First-principles data

crystal  space group  functional  result  lab value
monoclinic lithium scandium titanium sulfide (Li3ScTiS5)  Cm  vdW-DF3-opt2  density 2.74 g/cm³; decomposition energy (negative if stable) 24 meV per atom  -
La2PoI2  P-3m1  vdW-DF-cx  average volume per atom 38.8 A^3/atom  -
monoclinic barium beryllium fluoride (Ba2BeF6)  C2/c  r2SCAN meta-GGA  density 4.62 g/cm³; decomposition energy (negative if stable) 24 meV per atom; cohesive energy Ec 5.46 eV/atom  -
tetragonal manganese iron sulfide (Mn5Fe2S8)  P-42m  r2SCAN meta-GGA  average volume per atom 21.4 A^3/atom  -
monoclinic cesium lead indium oxide (CsPb2InO6)  C2/m  r²SCAN+rVV10  calculated bandgap 2.01 eV  -
orthorhombic intermetallic CuAl  Cmcm  r2SCAN meta-GGA  average volume per atom 13.3 A^3/atom  CuAl (C2/m): volume = 14.03 Å³/atom (diffraction)
cubic intermetallic Sc2RuAl  Fm-3m  DFT (PBE)  net magnetic moment μ 0.00 μB per atom  -
cubic lithium manganese palladium silicide (LiMnPdSi)  F-43m  r2SCAN meta-GGA  average volume per atom 13.3 A^3/atom  -